First-principles data

MgZnO₂ (P3m1); WC; V/N: 12.0 A^3/atom
InGaSb₂ (P3m1); r²SCAN+D3(BJ); bulk modulus B0: 49 GPa
ZnSiO₃ (Cm), (001) plane strained biaxially by +2%; PBE+D4; electron effective mass: 0.30 m_e
Fe₆Cd₄SbO₁₂ (Fmm2); PBE+U; highest spin moment of any atom: 4.200 μ_B
In₂Ga₃AlP₆ (Cm); DFT-PBEsol; V/N: 21.8 A^3/atom
LuScTa2O8 (P2), +1.6% biaxial strain in the (001) plane; hybrid DFT (HSE06); computed lowest direct band-gap energy E_dir: 5.660 eV
Li₂ZrN₂ (P-3m1), uniaxial strain ∥ [11-20]: +1.5%; DFT-PBEsol; ΔE vs. the undeformed cell: 2.162 meV/atom; uniaxial normal stress (compression negative): 4.876 GPa
NbW5 (Cmmm); DFT-PBE; electronic DOS in a window of about ±0.2 eV centered on the Fermi energy: 0.382 states/eV per atom
MgGeO₃ (I4/mcm), at 5 GPa; rigid-ion Morse (force field); V/N: 9.6 A^3/atom [experimental value: MgGeO3 (C2/c) at ambient pressure: volume = 10.88 Å³/atom (293 K, diffraction)]
GaAl6Sb7 (I-4m2), +0.5% biaxial strain in the (001) plane; DFT-PBEsol; (001) out-of-plane strain: -0.501 %
hcp Pd, +4.5% [1-100]/[0001] shear strain; rev-vdW-DF2; electronic DOS in a window of about ±0.2 eV centered on the Fermi energy: 2.361 states/eV per atom; mean Fermi speed: 2.247 10⁵ m/s; ΔE vs. the undeformed cell: 2.783 meV/atom; shearing stress: 1.288 GPa
GaBP2 (P3m1), -1% biaxial strain in the (0001) plane; DFT-PBEsol; ΔE vs. the undeformed cell: 2.568 meV/atom; mean biaxial stress (tension positive): -2.690 GPa
L12 PdCu3 (Pm-3m), -2% biaxial strain in the (001) plane; DFT-PBEsol; lowest zone-center optical phonon frequency (negative if imaginary): 148.5 cm^-1
Bi₂Ga₂As₃Br₃, two-dimensional structure, constrained to the Bi₂In₂As₃Br₃ lattice; r²SCAN+rVV10 (remark: doubtful); ionisation energy: 5.91 eV
BiSbTe₃, two-dimensional structure, -3% in-plane biaxial strain; PBE+D3; electron affinity χ: 3.96 eV
Al₃PAs₂ (P3m1); DFT-PBE; V/N: 22.6 A^3/atom
PtNiGeSi (Pmn2₁); DFT (LDA); electronic DOS in a window of about ±0.2 eV centered on the Fermi energy: 0.262 states/eV per atom
Al₃BSb₂As₂ (Pmm2); SevenNet-0 (machine-learned potential) (remark: without LO-TO splitting); top zone-centre optical mode: 570 cm^-1
TiNb₃Li₄ (Im-3m), (111) plane strained biaxially by -3%; MACE-MPA-0 (machine-learned potential); ΔE vs. the undeformed cell: 13.06 meV/atom; mean biaxial stress (tension positive): -4.842 GPa
SrPbAsBr (Pmm2); PET-MAD-S 1.6+D3(BJ) (machine-learned potential); ΔHf: -1.01 eV/atom
VSn₂S₆ (P-3m1), uniaxial strain ∥ [0001]: +3%; rev-vdW-DF2; computed band gap: 0.00 eV
cubic SrZrO₃; DFT-PBE; lowest zone-center optical phonon frequency (negative if imaginary): -68.50 cm^-1
GaInAsSb (R3m); SevenNet-0 (machine-learned potential); V/N: 29.8 A^3/atom
MgSiN2 (P3m1); mBJ (remark: doubtful); mh* (harmonic average over directions): 1.200 m_e